DFT results

At the r2SCAN+rVV10 level, GeS2-II shows a volume of 23.3 Å³ per atom. In experiments on it, the volume is 22.88 Å³/atom (diffraction).
At the r²SCAN level, Sc2ZrRu2CuAg (I4mm) shows a volume of 16.8 Å³ per atom.
According to r²SCAN, HfZnGe (I4/mmm, No. 139) has a volume of 16.9 Å³ per atom.
At the r²SCAN level, Ca12Si3O16(OH)4 (P-4, No. 81) shows a volume of 12.1 Å³ per atom.